Calculated properties

Crystal & Space group & Case & Method & Result & experimental value \\
\hline
Ti4VBi2 & I4/mcm & - & r2SCAN & bulk modulus B0 71 GPa & - \\
MgTi2O5 & C2/c & - & r2SCAN+U & mean atomic volume 10.6 Å³/atom & MgTi2O5 (Cmcm): volume = 11.37 Å³/atom (diffraction) \\
HgAs2 & P63/mmc, No. 194 & temperature: 600, bands: hse06, doping: 21 & Boltzmann transport at a constant relaxation time (r2SCAN's bands fitted to HSE06's, with spin-orbit coupling) & n-type Seebeck coefficient S (CRTA, n = 10²¹ cm⁻³, T = 600 K) -74 μV K⁻¹; m*_cond (n-type, n = 10²¹ cm⁻³, T = 600 K) 0.27 m₀; Nv*K* (n-type, n = 10²¹ cm⁻³, T = 600 K) 10.0; maximum n-type power factor at 600 K (τ = 10 fs) 66.1 μW/(cm K²); peak thermoelectric power factor (PF) for electrons along the most favorable axis at 600 K with a constant relaxation time of 10 fs 76.5 μW/(cm K²); thermoelectric power factor (PF) anisotropy ratio, best/worst axis, with electron doping optimized for the best axis (T = 600 K) 1.7 & - \\
Tl2BaTe2 & P-3m1, No. 164 & - & r2SCAN+rVV10 & heat of formation -1.00 eV/atom & - \\
ZnV3O8 & Iba2, No. 45 & - & Boltzmann equation in r2SCAN+U & mean relative phonon linewidth at 300 K (BTE, r2SCAN+U) 2.80 % & - \\
V6FeGe & Pm-3, No. 200 & - & r2SCAN & rigidity modulus 95 GPa; modulus of elasticity in tension 243 GPa & - \\
Li5ScO4 & Pbca, No. 61 & - & HSE06 & calculated Eg^dir 6.26 eV & - \\
SrCa2CdO4 & Cmmm, No. 65 & - & r2SCAN & bulk modulus B0 116 GPa & - \\
Mg2ZrIn4 & I4/mmm, No. 139 & - & r2SCAN & second-largest principal plasma energy ħω_p as a fraction of the largest 0.99; flat-surface solar absorptance 39 %; luminous transmittance in daylight (10 nm film) 16 %; plasmonic quality factor −ε1/ε2 at 633 nm 0.11; 633 nm reflectivity 64 %; difference in reflectivity between polarization directions at a wavelength of 633 nm 3 points & - \\
Sr2O(SO4) & C2/m & - & r2SCAN0 & net spin moment 0.00 μ_B/atom & - \\
Ac3InS6 & Cmc21, No. 36 & temperature: 300, mass of: S, mass: 202.0 & Boltzmann equation in r2SCAN+rVV10, with S's mass set to 202 & off-diagonal share of the phonon thermal conductivity at 300 K from r2SCAN Boltzmann transport with one atomic species assigned a different mass 7.45 %; relative weight of four-phonon processes in the scattering of heat-conducting phonons at 300 K after changing the mass of one atomic species (r2SCAN Boltzmann transport) 4.5 %; phonon mean free path at 50% cumulative lattice thermal conductivity at 300 K (BTE, r2SCAN, one element's mass changed) 45.3 nm; κph,a (300 K, r2SCAN BTE, modified mass for one atomic species) 1.61 W/m·K; phonon thermal conductivity along the b axis at T = 300 K from r²SCAN Boltzmann transport calculations with the mass of one atomic species modified 1.41 W/m·K; r²SCAN Boltzmann transport lattice thermal conductivity κ_lat along c at 300 K with an artificial mass for one element 1.96 W/m·K & - \\
Ba2Nb2TeO10 & Pbca & - & r2SCANh & net spin moment 0.00 μ_B/atom & - \\